Computed values

Pb<sub>2</sub>ZrTiO<sub>6</sub> (space group Pmm2, #25), uniaxial [010] strain of -4.5%, laterally clamped by SevenNet-0 (machine-learned potential) → energy relative to the unstrained cell 18.73 meV/atom, uniaxial stress, positive in tension -9.513 GPa
zinc-blende AlP (space group F-43m, #216), ε<sub>biax</sub> = -2.4% in the (110) plane by GFN1-xTB (tight binding) → volume 21 Å³/atom
Ni3Ag3Sn2 (space group Pm), +1.2% biaxial strain in the (001) plane by GGA-PBE → volume 17 Å³/atom
NaNiPO<sub>4</sub> (space group Pnma, #62) by r²SCAN → largest spin moment on one atom 1.690 μB
PbTiO<sub>2</sub>Se (space group P4/mmm, #123) by vdW-DF-cx (remark: doubtful) → shear modulus (Hill average) 58.14 GPa, Young's modulus (Hill average) 149.4 GPa, elastic constant C11 258.2 GPa, elastic constant C12 154.1 GPa, elastic constant C13 27.78 GPa, elastic constant C33 174.6 GPa
MgSnAs2 (space group R3m), -3% uniaxial strain along [0001] by MACE-MPA-0 (machine-learned potential) → volume 28 Å³/atom
Ti3Ru2Al3 (space group Pmm2) by GGA-PBE → volume 15 Å³/atom
SiSn (space group P3m1, #156) by GFN1-xTB (tight binding) → volume 27 Å³/atom
cubic perovskite BaTiO<sub>3</sub> by rSCAN → theoretical band gap 2.1 eV [expt.: band gap 3.41 eV (thermal gap from high-temperature equilibrium conductivity (above 600 C), conductivity minimum vs PO2)]
Pd2PSb2I (space group P21), on the lattice of Pd2PSb2Br by r²SCAN → mean distance to the nearest neighbour 2.567 Å, mean distance from the I site to its 4 nearest neighbours 2.822 Å
Ti<sub>3</sub>VO<sub>8</sub> (space group Cmmm, #65), (001)-plane biaxial strain: +2.4%, cell clamped out of plane by GGA-PBEsol → mean distance to the nearest neighbour 1.936 Å, shortest distance from V to its first shell of neighbours 1.913 Å, longest distance from V to its first shell of neighbours 2.001 Å
Hg4Se3Te (space group P3m1) by Stillinger-Weber (force field) → shear modulus (Hill average) 16.83 GPa, Young's modulus (Hill average) 45.21 GPa, elastic constant C11 70.43 GPa, elastic constant C12 37.65 GPa, elastic constant C13 34.93 GPa, elastic constant C33 77.13 GPa
Ta<sub>5</sub>Ti<sub>2</sub>C<sub>6</sub>Si (space group R3m, #160) by SevenNet-l3i5 (machine-learned potential) → volume 12 Å³/atom
LiSb2 (space group Cmcm), -0.75% biaxial strain in the (100) plane by GGA-PBEsol → density of states within about 0.2 eV of the Fermi level 0.385 states/eV per atom
Al<sub>4</sub>MgZnO<sub>8</sub> (space group F-43m, #216), (111)-plane biaxial strain: +2%, cell clamped out of plane by GGA-PBE → hole mass (harmonic mean over directions) 1.013 m_e, energy relative to the unstrained cell 10.34 meV/atom, mean in-plane stress, positive in tension 8.486 GPa
InGaP2 (space group P3m1) by GW (G0W0@LDA) → theoretical band gap 1.3 eV [expt.: InGaP2 (phase not stated): band gap 1.8 eV]
Mn<sub>2</sub>V<sub>4</sub>O<sub>13</sub> (space group Fmmm, #69) by PBE+U → lattice constant a 3.707 Å, lattice constant b 11.72 Å, lattice constant c 23.31 Å
CuAu-ordered InGaSb<sub>2</sub> by GGA-PBE (remark: doubtful) → elastic constant C44 28.79 GPa, Poisson's ratio (Hill average) 0.274, Vickers hardness (empirical estimate) 3.238 GPa, longitudinal speed of sound in a polycrystal 3.586 km/s, transverse speed of sound in a polycrystal 2.002 km/s, elastic Debye temperature 206.4 K
GaAlAsSb (space group Pmm2, #25) by GGA-PBE → longest distance from Al to its first shell of neighbours 2.655 Å
Cs2SnF6 (space group Fm-3m) by PET-MAD-S 1.6 (machine-learned potential) → bulk modulus 18 GPa
SrLi<sub>2</sub>Si<sub>2</sub> (space group I4/mmm, #139) by PET-OMat-S (machine-learned potential) (remark: without LO-TO splitting) → highest zone-center phonon 431 cm-1
rhombohedral As by PW91 → volume 23 Å³/atom [expt.: volume 21.52 Å³/atom (299 K, diffraction)]
Nd<sub>2</sub>CuO<sub>4</sub> (space group I4/mmm, #139), ε<sub>biax</sub> = +1.5% in the (001) plane by r²SCAN → magnetic moment 0.8 μB/atom
Sc<sub>3</sub>CoC<sub>4</sub> (space group Immm, #71) by PET-OMat-S (machine-learned potential) → volume 11 Å³/atom [expt.: volume 11.11 Å³/atom (293 K, diffraction)]
Li4AgBr5 (space group I4/mmm) by vdW-DF-cx → formation energy -1.7 eV/atom
LiCu<sub>2</sub>P<sub>2</sub> (space group I4/mmm, #139), -1.2% uniaxial deformation along [001] by PET-OMat-S (machine-learned potential) → volume 14 Å³/atom [expt.: unstrained LiCu2P2 (I4/mmm): volume 14.43 Å³/atom (diffraction)]
SnSi<sub>4</sub>C<sub>5</sub> (space group P3m1, #156), P = 6 GPa by r²SCAN → volume 11 Å³/atom
NiZnO<sub>4</sub> (space group Amm2, #38), fixed NiCdO<sub>4</sub> cell by DFT-LDA → density of states within about 0.2 eV of the Fermi level 0.570 states/eV per atom, largest spin moment on one atom 0.001 μB
PtAl7 (space group Cmmm) by WC (remark: doubtful: the k-mesh, or the interpolation on it, may be too coarse) → density of states within about 0.2 eV of the Fermi level 0.357 states/eV per atom
MoSeTe (space group P-6m2, #187) by optB88-vdW → volume 24 Å³/atom
Cs<sub>2</sub>AgSbI<sub>6</sub> (space group P4/mmm, #123), P = 6 GPa by GGA-PBE → volume 37 Å³/atom
TiGeO4 (space group P-4m2) by GGA-PBEsol → theoretical band gap 1.9 eV